DFT results

chalcopyrite AgAlSe2 (I-42d)
functional: MACE-MPA-0 (machine-learned potential)
atomic volume: 25 A^3/atom
experiment: volume 23.83 Å³/atom (diffraction)

Sc2TiAs3 (#139)
functional: HSE03
computed Eg: 0.0 eV

MgIrSn2 (#63)
functional: DFT-LDA
atomic volume: 20 A^3/atom

BeRuSi (#107)
functional: DFT (PBEsol)
Hill shear modulus: 175.4 GPa
isotropic Young's modulus in the Voigt–Reuss–Hill (VRH) scheme: 419.0 GPa
stiffness matrix element C11: 419.7 GPa
stiffness matrix element C12: 128.6 GPa
stiffness matrix element C13: 115.2 GPa
stiffness matrix element C33: 504.2 GPa